DFT results

Q: What does r2SCAN give for Sr₉Ni₂Pd₁₉ in P3̄m1, trigonal (remark: the magnetic order is undecided)?
A: The maximum local magnetic moment is 0.82 μB, the net magnetization is 0.04 T, the magnitude of the spin polarisation of the Fermi-level density of states is 26 % and the energy of the lowest non-ferromagnetic order relative to the ferromagnetic state is 1 meV per magnetic atom.

Task: estimate the r2SCAN result for Tb₂FeGa₈ in P4/mmm, tetragonal (remark: 4f moments left out).
Answer: maximum local magnetic moment 2.06 μB, net magnetization 0.00 T, magnitude of the spin polarisation of the Fermi-level density of states 0.00 % and energy of the lowest non-ferromagnetic order relative to the ferromagnetic state -171 meV per magnetic atom

Task: estimate the r2SCAN+U result for RbFe5Ti5F36 in P2/m.
Answer: maximum local magnetic moment 4.07 μB, net magnetization 0.00 T and energy of the lowest non-ferromagnetic order relative to the ferromagnetic state -48 meV per magnetic atom

Task: estimate the r2SCAN result for TaNb₄Fe₄Si₄ in I4/m, tetragonal.
Answer: maximum local magnetic moment 2.60 μB, net magnetization 0.00 T, magnitude of the spin polarisation of the Fermi-level density of states 0.00 % and energy of the lowest non-ferromagnetic order relative to the ferromagnetic state -4 meV per magnetic atom

Task: estimate the r2SCAN result for MnAlSi₂ in P2₁/m, monoclinic (remark: the magnetic order is undecided).
Answer: maximum local magnetic moment 2.47 μB, net magnetization 0.41 T, magnitude of the spin polarisation of the Fermi-level density of states 25 % and energy of the lowest non-ferromagnetic order relative to the ferromagnetic state 0.0 meV per magnetic atom

Q: What does r2SCAN give for Cu₂Co₃O₅ in P3m1, trigonal?
A: The maximum local magnetic moment is 2.16 μB, the net magnetization is 0.00 T and the energy of the lowest non-ferromagnetic order relative to the ferromagnetic state is -157 meV per magnetic atom.

Q: What does r2SCAN give for BaBiCuF₇ in P2₁/c, monoclinic (remark: the magnetic order is undecided)?
A: The maximum local magnetic moment is 0.77 μB, the net magnetization is 0.08 T and the energy of the lowest non-ferromagnetic order relative to the ferromagnetic state is 0.0 meV per magnetic atom.

Q: What does r2SCAN give for Mn₂CoZn in P4₂/mnm, tetragonal?
A: The maximum local magnetic moment is 3.48 μB, the net magnetization is 0.00 T, the magnitude of the spin polarisation of the Fermi-level density of states is 0.00 % and the energy of the lowest non-ferromagnetic order relative to the ferromagnetic state is -119 meV per magnetic atom.

Task: estimate the r2SCAN+U result for FeOCl (iron oxychloride) in Pca2₁, orthorhombic.
Answer: maximum local magnetic moment 3.74 μB, net magnetization 0.00 T and energy of the lowest non-ferromagnetic order relative to the ferromagnetic state -192 meV per magnetic atom

Q: What does r2SCAN give for GeV₂S₄ in P3̄m1, trigonal?
A: The maximum local magnetic moment is 2.43 μB, the net magnetization is 0.00 T and the energy of the lowest non-ferromagnetic order relative to the ferromagnetic state is -87 meV per magnetic atom.

Task: estimate the r2SCAN+U result for Lu₂CuNiO₅ in Pmc2₁, orthorhombic.
Answer: maximum local magnetic moment 1.19 μB, net magnetization 0.01 T, magnitude of the spin polarisation of the Fermi-level density of states 49 % and energy of the lowest non-ferromagnetic order relative to the ferromagnetic state -88 meV per magnetic atom

Q: What does r2SCAN give for CsBeVS₃ in R3m, rhombohedral (remark: the magnetic order is undecided)?
A: The maximum local magnetic moment is 1.79 μB, the net magnetization is 0.19 T and the magnitude of the spin polarisation of the Fermi-level density of states is 100 %.

Q: What does r2SCAN+U give for Fe₃InO₆ in Ia3̄, cubic?
A: The maximum local magnetic moment is 3.96 μB, the net magnetization is 0.00 T and the energy of the lowest non-ferromagnetic order relative to the ferromagnetic state is -107 meV per magnetic atom.

Q: What does PBEsol give for ScFe in I4/mcm, tetragonal (remark: the magnetic order is undecided)?
A: The maximum local magnetic moment is 2.07 μB, the net magnetization is 0.27 T, the magnitude of the spin polarisation of the Fermi-level density of states is 24 % and the energy of the lowest non-ferromagnetic order relative to the ferromagnetic state is 3 meV per magnetic atom.

Task: estimate the r2SCAN+U+rVV10 result for Y₂CoSnO₆ in P2₁/c, monoclinic.
Answer: maximum local magnetic moment 2.61 μB, net magnetization 0.00 T and energy of the lowest non-ferromagnetic order relative to the ferromagnetic state -3 meV per magnetic atom

Q: What does r2SCAN give for Ru2SiO6 in R-3?
A: The maximum local magnetic moment is 1.18 μB, the net magnetization is 0.00 T and the energy of the lowest non-ferromagnetic order relative to the ferromagnetic state is -5 meV per magnetic atom.

Q: What does r2SCAN give for Ba2MnAlN3 in P63mc?
A: The maximum local magnetic moment is 2.15 μB, the net magnetization is 0.24 T, the magnitude of the spin polarisation of the Fermi-level density of states is 50 % and the energy of the lowest non-ferromagnetic order relative to the ferromagnetic state is 41 meV per magnetic atom.

Q: What does r2SCAN give for Fe₆CoGe in R3̄m, rhombohedral?
A: The maximum local magnetic moment is 2.93 μB, the net magnetization is 2.18 T, the magnitude of the spin polarisation of the Fermi-level density of states is 37 % and the energy of the lowest non-ferromagnetic order relative to the ferromagnetic state is 47 meV per magnetic atom.

Task: estimate the r2SCAN result for Fe₂Co₄NiBe in P4/mmm, tetragonal.
Answer: maximum local magnetic moment 2.94 μB, net magnetization 1.71 T, magnitude of the spin polarisation of the Fermi-level density of states 50 % and energy of the lowest non-ferromagnetic order relative to the ferromagnetic state 61 meV per magnetic atom

Q: What does r2SCAN give for YPdRuO5 in Pnma?
A: The maximum local magnetic moment is 1.39 μB, the net magnetization is 0.00 T and the energy of the lowest non-ferromagnetic order relative to the ferromagnetic state is -52 meV per magnetic atom.

Task: estimate the r2SCAN+U result for CsFe₂O₄ in P6₃22, hexagonal.
Answer: maximum local magnetic moment 3.41 μB, net magnetization 0.00 T and energy of the lowest non-ferromagnetic order relative to the ferromagnetic state -176 meV per magnetic atom

Task: estimate the r2SCAN result for Y8CrCo15 in R-3m.
Answer: maximum local magnetic moment 2.62 μB, net magnetization 0.58 T, magnitude of the spin polarisation of the Fermi-level density of states 47 % and energy of the lowest non-ferromagnetic order relative to the ferromagnetic state 22 meV per magnetic atom

Q: What does r2SCAN give for Cu₃O₄ in P2₁/c, monoclinic (remark: the magnetic order is undecided)?
A: The maximum local magnetic moment is 0.21 μB, the net magnetization is 0.13 T, the magnitude of the spin polarisation of the Fermi-level density of states is 52 % and the energy of the lowest non-ferromagnetic order relative to the ferromagnetic state is 2 meV per magnetic atom.

Q: What does r2SCAN give for Fe₄Al in I4/m, tetragonal?
A: The maximum local magnetic moment is 2.69 μB, the net magnetization is 1.95 T, the magnitude of the spin polarisation of the Fermi-level density of states is 49 % and the energy of the lowest non-ferromagnetic order relative to the ferromagnetic state is 177 meV per magnetic atom.

Task: estimate the r2SCAN result for TmCrGe in Pnma, orthorhombic (remark: 4f moments left out).
Answer: maximum local magnetic moment 3.47 μB, net magnetization 0.00 T, magnitude of the spin polarisation of the Fermi-level density of states 0.00 % and energy of the lowest non-ferromagnetic order relative to the ferromagnetic state -372 meV per magnetic atom

Q: What does r2SCAN+rVV10 give for Mn3ZrS5 in Pmmm?
A: The maximum local magnetic moment is 4.16 μB, the net magnetization is 0.00 T, the magnitude of the spin polarisation of the Fermi-level density of states is 0.00 % and the energy of the lowest non-ferromagnetic order relative to the ferromagnetic state is -60 meV per magnetic atom.

Task: estimate the r2SCAN+U result for Sr2CrOsO6 in P4/nnc.
Answer: maximum local magnetic moment 2.26 μB, net magnetization 0.00 T and energy of the lowest non-ferromagnetic order relative to the ferromagnetic state -239 meV per magnetic atom
As measured, Sr2CrOsO6 (R-3) has an ordered moment of 2.03 μB (for Cr, give or take 0.3, at 2 K, by neutron diffraction, on a powder). As measured, Sr2CrOsO6 (R-3) has a saturation moment per atom of 0.022 μB (polycrystal, 4.5 K, vibrating-sample magnetometry up to 35 T).

Task: estimate the HSE06 result for AlReO₄ in C2/m, monoclinic.
Answer: maximum local magnetic moment 0.41 μB and net magnetization 0.00 T

Task: estimate the r2SCAN result for hexagonal Mn₃Ge.
Answer: maximum local magnetic moment 3.67 μB, net magnetization 0.56 T, magnitude of the spin polarisation of the Fermi-level density of states 27 % and energy of the lowest non-ferromagnetic order relative to the ferromagnetic state -88 meV per magnetic atom
In experiments on Mn3Ge (P63/mmc), the ordered moment is 2 μB (hexagonal, for Mn, neutron diffraction). In experiments on Mn3Ge (D0_22, I4/mmm), the saturation magnetisation is 0.09 T (298 K).

Task: estimate the r2SCAN result for HfVCrC in P4/nmm, tetragonal.
Answer: maximum local magnetic moment 1.92 μB, net magnetization 0.00 T and magnitude of the spin polarisation of the Fermi-level density of states 0.00 %

Q: What does r2SCAN give for Ba₂CaRuSb₃ in P1̄, triclinic (remark: the magnetic order is undecided)?
A: The maximum local magnetic moment is 0.05 μB, the net magnetization is 0.01 T and the magnitude of the spin polarisation of the Fermi-level density of states is 6 %.

Task: estimate the r2SCAN result for CuGaO₃ in C2/m, monoclinic.
Answer: maximum local magnetic moment 1.03 μB, net magnetization 0.00 T and energy of the lowest non-ferromagnetic order relative to the ferromagnetic state -15 meV per magnetic atom